At the r2SCAN-L level, WSn<sub>3</sub>S<sub>3</sub>Se<sub>5</sub> [P3m1, #156] shows a calculated bandgap energy of 0.00 eV. At the r²SCAN level, stannite Cu<sub>2</sub>ZnGeTe<sub>4</sub> shows a lowest zone-center optical phonon frequency (negative if imaginary) of 55.31 1/cm, an average lattice thermal conductivity at 300 K of 10.19 W/(m·K), a κ<sub>L</sub> perpendicular to c at 300 K of 10.71 W/(m·K), a κ<sub>ph</sub> ∥ c at 300 K of 9.132 W/(m·K) and a mean phonon thermal conductivity κ<sub>ph</sub> at 300 K, excluding phonon-isotope scattering of 10.46 W/(m·K). Experimentally, Cu2ZnGeTe4 (I-42m) has a thermal conductivity of 3.8 W/(m K) (295 K, less the electrons' part, room-temperature lattice conductivity). At the DFT-LDA level, Bi3PS2 [Immm] shows a formation energy from the elements of -0.10 eV atom⁻¹. At the r²SCAN level, NbMoAs<sub>2</sub> (niobium molybdenum arsenide) [Imm2, #44] shows an electron-phonon resistivity at 300 K of 25.7 μΩ-cm. At the Tersoff (force field) level, Ge<sub>3</sub>Si<sub>11</sub> [R3m, #160] (+2.4% uniaxial strain along [1-100], other dimensions held) shows a strain-induced change in total energy of 6.281 meV atom⁻¹ and an applied uniaxial stress (σ > 0 for tension) of 4.028 GPa. At the BEEF-vdW level, CoIn<sub>2</sub> intermetallic [P4/mmm, #123] shows an electronic DOS in a window of about ±0.2 eV centered on the Fermi energy of 0.736 states/eV per atom, an average electron speed at the Fermi level of 4.405 10⁵ m/s, a Hill shear modulus of 42.69 GPa, an aggregate Young's modulus Y (VRH) of 109.0 GPa, an elastic tensor component C<sub>11</sub> of 149.1 GPa and an elastic tensor component C<sub>12</sub> of 31.35 GPa. At the DFT-LDA level, L12 YPd<sub>3</sub> [Pm-3m, #221] shows an electronic DOS in a window of about ±0.2 eV centered on the Fermi energy of 0.563 states/eV per atom and an average electron speed at the Fermi level of 4.165 10⁵ m/s. At the HSE level, TaV5C3 [R3] (on the lattice of TaNb5C3) shows an electronic DOS in a window of about ±0.2 eV centered on the Fermi energy of 0.506 states/eV per atom. At the r²SCAN level, Ga4PAs3 [Pmm2] shows a formation energy from the elements of -0.47 eV atom⁻¹. At the G0W0+BSE level, zinc metasilicate [Ibam, #72] shows a binding energy of the lowest zero-momentum exciton of 0.936 eV and a refractive index at 589 nm including excitonic effects of 1.573. When ZnSiO3 (amorphous) is measured, the refractive index is 1.65 (at 589 nm). According to vdW-DF, SrIrZn intermetallic [P-6m2, #187] (remark: without LO-TO splitting) has a highest Γ-point phonon frequency of 214 1/cm. According to r²SCAN, TiMoN<sub>2</sub> (titanium molybdenum nitride) [P312, #149] has an electronic DOS in a window of about ±0.4 eV centered on the Fermi energy of 0.330 states/eV per atom. At the r²SCAN level, BaSb<sub>2</sub>B<sub>2</sub>O<sub>7</sub> [R32, #155] shows a lowest zone-center optical phonon frequency (negative if imaginary) of 67.94 1/cm. According to MACE-MPA-0 (machine-learned potential), MgZnY<sub>4</sub>O<sub>8</sub> (magnesium zinc yttrium oxide) [F-43m, #216] has a V/N of 14.7 Å3/atom. At the r²SCAN level, ordered Mg<sub>0.5</sub>Zn<sub>0.5</sub>O [R3m, #160] (at 4 GPa) shows a V/N of 11.5 Å3/atom. At the HSE level, LaRhAs (lanthanum rhodium arsenide) [I4<sub>1</sub>md, #109] (-2.25% biaxial strain in the (001) plane, other dimensions held) shows a calculated bandgap energy of 0.00 eV. At the PET-OMAD-S (machine-learned potential) level, Al<sub>5</sub>P<sub>2</sub>As<sub>2</sub>Sb [I-4m2, #119] shows a bulk modulus K of 69 GPa. According to r²SCAN, Cs<sub>2</sub>Cu<sub>2</sub>Cl<sub>2</sub>IBr [Amm2, #38] (+4.5% uniaxial strain along [001], other dimensions held) has a calculated bandgap energy of 2.01 eV. At the r²SCAN level, SrAuCuGe<sub>2</sub> (strontium gold copper germanide) [I-4m2, #119] (+2.25% biaxial strain in the (001) plane) shows a V/N of 20.5 Å3/atom. According to rVV10, Zr<sub>2</sub>VS<sub>2</sub>Se<sub>4</sub> [P3m1, #156] has a lowest zone-center optical phonon frequency (negative if imaginary) of -90.51 1/cm. According to GGA-PBEsol, CsBiTe<sub>2</sub> (cesium bismuth telluride) [R3m, #160] has a lowest zone-center optical phonon frequency (negative if imaginary) of 46.13 1/cm. At the GGA-PBEsol level, gallium mononitride shows a bulk modulus K of 188 GPa. As measured, it has a bulk modulus of 204 GPa (300 K). At the GGA-PBEsol level, LiRhF<sub>6</sub> (lithium rhodium fluoride) [R-3, #148] shows a net spin moment of 0.25 μ_B/atom. At the r²SCAN level, RuPtAgAl intermetallic [F-43m, #216] shows a formation energy from the elements of -0.17 eV atom⁻¹.